orthorhombic BaSrAu3Al4As [Pmm2], 1 + 1 superlattice / r2SCAN / N(E) within ~0.4 eV of E_F: 0.444 states/eV per atom
tetragonal Hf2RuRh [P4/mmm], 1 + 1 superlattice / MS-PBEl / N(E) within ~0.4 eV of E_F: 0.667 states/eV per atom
Au2Ga [Pnma] / OFR2 (remark: doubtful: the cells may differ in a second way, such as a distortion that only some of them made, so their differences needn't come from the stated change) / N(E) within ~0.4 eV of E_F: 0.267 states/eV per atom
trigonal HfTiNi3CuGa2 [P3m1], 2 + 2 superlattice / r2SCAN / N(E) within ~0.4 eV of E_F: 0.493 states/eV per atom
full-Heusler Co2FeAl / PBEsol / N(E) within ~0.4 eV of E_F: 0.478 states/eV per atom / near-E_F spin polarization: -10.23 % / largest local magnetic moment (spin contribution): 2.690 Bohr magnetons / magnetocrystalline anisotropy energy (MAE, easy axis positive): 0.000 meV atom⁻¹ / MAE per unit volume (positive for easy-axis anisotropy): 0.000 MJ/m³ / m_L (most magnetic element): 0.050 Bohr magnetons; vs experiment: CoFe0.5Al0.5 (Pm-3m): ordered moment = 2.68 μB (film, 10 nm, for Fe, 300 K, XMCD sum rules)
monoclinic Mo2Fe3Co2Ni3 [Pm], 1 + 1 superlattice / PBEsol / N(E) within ~0.4 eV of E_F: 1.083 states/eV per atom / near-E_F spin polarization: -22.67 % / largest local magnetic moment (spin contribution): 2.176 Bohr magnetons
rhombohedral Nb2Ta2Co6AgIr [R3m], 2 + 2 superlattice / r2SCAN+rVV10 / N(E) within ~0.4 eV of E_F: 0.896 states/eV per atom / near-E_F spin polarization: -7.87 % / largest local magnetic moment (spin contribution): 1.810 Bohr magnetons
monoclinic Au3GaTe2Se2 [Cm], 2 + 2 superlattice / r2SCAN / N(E) within ~0.4 eV of E_F: 0.496 states/eV per atom